## tetragonal As4 Cu1 Zr2 (P-4m2)
LDA results
remark: without LO-TO splitting
highest optical phonon frequency at Γ: 255 1/cm

## Lu6Al2O (Fm-3m)
vdW-DF-cx results
remark: doubtful: it includes the strain energy of another functional's geometry
formation enthalpy: -0.84 eV atom⁻¹

## orthorhombic In2 S1 Te1 (Pmn2_1)
AM05 results
remark: doubtful: it includes the strain energy of another functional's geometry
formation enthalpy: -0.33 eV atom⁻¹

## Hf3NbRu2Zn2 (I4mm)
PET-OMAD-S (machine-learned potential) results
average volume per atom: 16.7 Å³ per atom

## orthorhombic As2 Bi1 Na3 Sr3 Zn3 (Imm2)
r²SCAN results
calculated energy band gap: 0.47 eV

## orthorhombic Nb5 Ni1 (Cmmm), under biaxial strain of -1% in the (001) plane
r²SCAN results
density of electronic states g(E) within roughly 0.2 eV on either side of the Fermi level: 0.934 states/eV per atom
E(ε) − E(0): 2.927 meV/atom
half-trace of the in-plane stress tensor (compression negative): -2.712 GPa

## cubic Al1 In3 Se4 (Pm-3m)
AM05 results
density of electronic states g(E) within roughly 0.4 eV on either side of the Fermi level: 0.464 states/eV per atom
highest Γ-point phonon frequency of the simulation cell: 151.4 1/cm

## orthorhombic Ag4 Ga1 In1 Li2 (Cmmm), cell parameters taken from Ag4Zn2InGa
HSE06 results
density of electronic states g(E) within roughly 0.2 eV on either side of the Fermi level: 0.267 states/eV per atom

## monoclinic Co1 Cr1 Cu2 O4 (C2/m), under biaxial strain of -2.4% in the (001) plane
r²SCAN results
average volume per atom: 9.9 Å³ per atom

## CdTi2Mo (P4/mmm), on the lattice of MgTi2Mo
vdW-DF3-opt2 results
calculated energy band gap: 0.00 eV

## PbO2 (I41/amd), -3% biaxial strain in the (100) plane
LDA results
remark: without LO-TO splitting
highest optical phonon frequency at Γ: 738 1/cm
lab value: unstrained PbO2 (P42/mnm): highest zone-centre phonon = 653 cm⁻¹ (Raman)

## orthorhombic Ba1 H2 N2 Sr1 (Amm2)
r²SCAN results
theoretical density: 4.219 g/cm^3
mean NN distance: 1.520 Å
mean nearest-neighbour (NN) distance of strontium for a coordination number of 10: 2.838 Å
mean nearest-neighbour (NN) distance of barium for a coordination number of 10: 2.825 Å

## rhombohedral Hg3 Mg1 Se1 Te3 (R3m)
r²SCAN results
average volume per atom: 33.6 Å³ per atom

## hexagonal close-packed aluminum
WC results
average volume per atom: 16.4 Å³ per atom
lab value: Al (Fm-3m): volume = 16.41 Å³/atom (diffraction)

## monoclinic Ag3 Bi1 Cd2 O6 (C2/m), -3% (010) biaxial strain, out-of-plane dimension fixed
HSE12 results
calculated energy band gap: 1.41 eV

## orthorhombic Po2 Rb3 Ta1 Te2 (Fmm2)
WC results
average electron effective mass: 0.82 m0